formula; space group; method; remark; volume [Å³ per atom]; observed
cubic intermetallic IrNi₇; #225; DFT-r2SCAN; -; 11.1; -
KNaTeBr4Cl2; C2; PET-OMAD-S+D3(BJ) (machine-learned potential); doubtful: it relaxed to a cell whose proportions differ from the given one's by over 8%; 31.4; -
rhombohedral BeMg₃S₃Se; #160; DFT-PBEsol; -; 21.2; -
BaNiZn; P63/mmc; N12; -; 24.1; -
rhombohedral BaSe (barium selenide); #160; AM05; -; 35.6; BaSe (Fm-3m): volume 35.94 Å³/atom (diffraction)
tetragonal intermetallic InBi; #129; DFT (LDA); -; 28.6; volume 29.88 Å³/atom (diffraction)
layered CoLiO₂; #166; r2SCAN+rVV10; -; 7.9; volume 8.04 Å³/atom (298 K, diffraction)
tetragonal RbNaS (rubidium sodium sulfide); #129; vdW-DF3-opt2; -; 27.3; volume 27.78 Å³/atom (diffraction)